DFT results

We ran r2SCAN on orthorhombic La3CeO4Se3 (Amm2) and found that its Ce 4f electron count per atom (filled states) is 1.2, its barycentre of the filled part of the Ce 4f band referenced to the Fermi energy is -0.55 eV, its O 2p electron count per atom (filled states) is 4.7, its barycentre of the filled part of the O 2p band referenced to the Fermi energy is -4.75 eV, its Se 4p electron count per atom (filled states) is 4.4 and its barycentre of the filled part of the Se 4p band referenced to the Fermi energy is -3.79 eV.
We ran r2SCAN on tetragonal Sc2MgHf (P4/mmm) and found that its formation energy per atom is 0.0 eV per atom.
We ran r²SCAN+rVV10 on orthorhombic SnGeS2 (Pmn2_1) and found that its in-plane me* is 0.35 m_e, its electron density-of-states effective mass is 0.65 m_e, its effective conduction band density of states (300 K) is 1.3e+19 cm⁻³, its energy difference between the first and second conduction bands is 0.50 eV, its hole effective mass is 0.46 m_e and its effective mass of holes within the layers is 0.33 m_e.
We ran r²SCAN+U on monoclinic CaFeO3 (calcium ferrate(IV)) (P2_1/c) and found that its K/G is 1.94, its longitudinal elastic wave velocity (vl) is 8.06 km s⁻¹, its sound velocity vT (shear mode) is 4.45 km s⁻¹, its mean sound speed is 4.96 km s⁻¹, its Debye characteristic temperature is 670 K and its minimum lattice thermal conductivity is 1.9 W/m·K.
We ran r²SCAN+rVV10 on La6As2Te3S (C2/m) and found that its N(EF) including spin-orbit coupling is 0.39 per eV per atom.
When SmMn4Al8 (I4/mmm) is calculated with r2SCAN, the largest local spin moment inside an atomic sphere, neglecting 4f moments is 2.81 μB and the min E(other magnetic orders) − min E(altermagnetic orders) is -61 meV per magnetic atom.
We ran r²SCAN+U on ZrMoO4 (I41/amd) and found that its Zr 4d electron count per atom (filled states) is 1.6, its centre of gravity of the occupied Zr 4d states with respect to the top of the valence band is -4.33 eV, its Mo 4d electron count per atom (filled states) is 3.7, its centre of gravity of the occupied Mo 4d states with respect to the top of the valence band is -3.29 eV, its O 2p electron count per atom (filled states) is 4.9 and its centre of gravity of the occupied O 2p states with respect to the top of the valence band is -3.40 eV.
We ran r2SCAN on tetragonal Y2NiRh3Ge4 (P-4m2) and found that its principal EFG component Vzz at the Y site is 3.50 ×10²¹ V/m², its asymmetry parameter η of the Y EFG tensor is 0.21, its principal EFG component Vzz at the Ni site is -1.69 ×10²¹ V/m², its asymmetry parameter η of the Ni EFG tensor is 0.00, its Ni NQCC (absolute value) is 6.60 MHz and its highest-frequency Ni NQR line is 3.30 MHz.
When cubic Sc2CuAg (Fm-3m) is calculated with r2SCAN, the formation energy per atom is -0.2 eV per atom.
We ran r2SCAN on orthorhombic Ti6AgBi (Amm2) and found that its shortest Ti–Ti distance is 2.75 Å, its first-neighbor distance r(Ti–Ag) is 2.83 Å and its first-neighbor distance r(Ti–Bi) is 2.89 Å.
We ran r²SCAN+U on monoclinic CoCr3(PO4)4 (Pm) and found that its O 2p electron count per atom (filled states) is 5.0 and its centre of gravity of the occupied O 2p states with respect to the top of the valence band is -3.88 eV.
When Pd5Bi4 (I4/m) is calculated with r2SCAN, the Pd 4d electron count per atom (filled states) is 9.3, the barycentre of the filled part of the Pd 4d band referenced to the Fermi energy is -2.97 eV, the Bi 6s electron count per atom (filled states) is 1.8, the barycentre of the filled part of the Bi 6s band referenced to the Fermi energy is -10.99 eV, the Bi 6p electron count per atom (filled states) is 3.1 and the barycentre of the filled part of the Bi 6p band referenced to the Fermi energy is -3.09 eV.
When tetragonal SrRhGa (P4/nmm) is calculated with r2SCAN, the quasi-static Q_LSPR (−ε1/ε2) at 633 nm is 0.24, the solar absorptivity of the opaque material is 44 %, the luminous transmittance of a 10 nm thick film is 35 %, the width of the hyperbolic region is 0.00 eV and the ⟨ε2^inter⟩ (800–2500 nm) is 36.
We ran r2SCAN on monoclinic Y2GaSi2 (C2/m) and found that its formation energy per atom is -0.8 eV per atom.
When Y5As4P (I4/m) is calculated with r2SCAN, the modulus of rigidity is 58.4 GPa, the Young's modulus E is 142 GPa, the Poisson's coefficient ν is 0.22, the theoretical density is 5.29 g/cm³, the bulk modulus is 83.2 GPa and the elastic anisotropy (universal index) is 0.41.
When YPt2In7 (I4/mmm) is calculated with r2SCAN, the In 5p electron count per atom (filled states) is 2.0 and the barycentre of the filled part of the In 5p band referenced to the Fermi energy is -3.46 eV.
When orthorhombic LaZnInTe3 (Cmcm) is calculated with r²SCAN+rVV10 shifted to the HSE06 gap, the refractive index in the long-wavelength limit is 3.12, the optical permittivity ε_opt is 9.75, the index of refraction n for 589 nm light is 3.73, the birefringence Δn at long wavelengths is 0.198, the birefringence at 589 nm is 0.521 and the lowest photon energy with direct absorption coefficient α_dir ≥ 1 μm⁻¹ is 1.66 eV.
We ran HSE06 on Ni6SnSi (P4/mmm) and found that its theoretical E_gap is 0.0 eV.
When orthorhombic Y4Co (Fdd2) is calculated with r2SCAN, the average volume per atom is 29 Å^3/atom.
We ran r2SCAN on hexagonal LaCu2Ga (P6_3/mmc) and found that its mean atoms-in-molecules (AIM) charge on La is 1.41 e, its mean atoms-in-molecules (AIM) charge on Cu is -0.54 e and its mean atoms-in-molecules (AIM) charge on Ga is -0.34 e.
When orthorhombic CaMgAuGa (Amm2) is calculated with r2SCAN, the formation energy per atom is -0.6 eV per atom.
We ran r2SCAN on tetragonal FePd2Pt (P4/mmm) and found that its plasma frequency ωp is 5.66 eV, its root-mean-square Fermi velocity is 5.30 ×10⁵ m/s, its product of resistivity and mean free path is 10.5 ×10⁻¹⁶ Ω m², its minimum plasma frequency is 5.54 eV, its largest principal value of ωp is 5.90 eV and its figure of merit ρλ along the optimal transport axis is 10.1 ×10⁻¹⁶ Ω m².
When monoclinic RbMnF4·H2O (C2/c) is calculated with r²SCAN+U, the average volume per atom is 13 Å^3/atom. As measured, it has a volume of 12.56 Å³/atom (diffraction).
We ran r2SCAN on tetragonal La5Sc4Ge4 (I4/m) and found that its saturation magnetization is 0.19 T and its spin polarisation at the Fermi level is 7 %.